Simulation summary

Crystal; Space group; Case; Theory; Remark; Result; experiment
WMo3S8; -; sheet; PBEsol; -; electron affinity (EA) 4.1 eV; -
Mg2SnBr6; -; two-dimensional crystal; HSE06; -; calculated Eg (direct) 4.040 eV; -
MgZr2N3Cl; P4/mmm, no. 123; -; PBEsol; doubtful; electronic density of states near the Fermi level (within about 0.2 eV) 0.133 states/eV per atom; -
lithium thioindate; Pmmm, no. 47; -; PET-OMAD-S (machine-learned potential); -; cell volume per atom 24 Å3/atom; LiInS2 (Pna21): volume = 22.43 Å³/atom (diffraction)
MgMn4S6; R-3, no. 148; -; WC; doubtful: it includes the strain energy of another functional's geometry; E_f -0.7 eV/atom; -
Pb4Sn3Se7; R-3m; -1% biaxial strain in the (0001) plane; LDA; -; "a-axis length 4.186 Å; unit-cell edge length c 73.36 Å; calculated density 7.776 g/cc; mean nearest-neighbour distance 2.967 Å; minimum distance from Se to its nearest neighbors 2.942 Å; largest Se–ligand distance in the first coordination shell 3.013 Å"; -
wurtzite aluminum nitride; -; under biaxial strain of -0.8% in the (10-10) plane; PBEsol; -; εs 9; unstrained AlN (P63mc): static permittivity = 9 (approximate)
MnCoPd3Ni3; P-4m2, no. 115; under uniaxial strain of +1% in the [001] direction; PBEsol; -; "a-axis length 3.652 Å; unit-cell edge length c 7.473 Å; calculated density 10.15 g/cc; mean nearest-neighbour distance 2.536 Å; minimum distance from Co to its nearest neighbors 2.511 Å; largest Co–ligand distance in the first coordination shell 2.582 Å"; -
Ag2VNbO6; Fm-3m, no. 225; constrained to the Na2VNbO6 lattice; WC; -; calculated band gap Eg 0.4 eV; -
KCo2Zn9; P6/mmm, no. 191; -; PBEsol; -; cell volume per atom 17 Å3/atom; -
ordered Al0.25In0.75P0.25As0.75; Pm, no. 6; at 4.5 gigapascals; PBE; -; conduction-band effective mass 0.05 m_e; -
MoS2; -; sheet, +0.8% uniaxial strain in its plane, at right angles to a shortest lattice vector; HSE06; -; calculated band gap Eg 2.1 eV; -
NbAl5; P6322, no. 182; -; PW91; doubtful; electronic density of states near the Fermi level (within about 0.4 eV) 0.502 states/eV per atom; -
YFe3; R-3m, no. 166; under biaxial strain of -0.8% in the (0001) plane; SevenNet-l3i5 (machine-learned potential); -; cell volume per atom 15 Å3/atom; -
TiPdTe2S2; P2/m, no. 10; -; PBEsol; -; electronic density of states near the Fermi level (within about 0.2 eV) 0.471 states/eV per atom; -
ordered Sn0.75Si0.25O2; Cmmm, no. 65; ordering with Pmmm symmetry, 50% of pairs unlike; PBE0@PBE; -; calculated band gap Eg 3.5 eV; -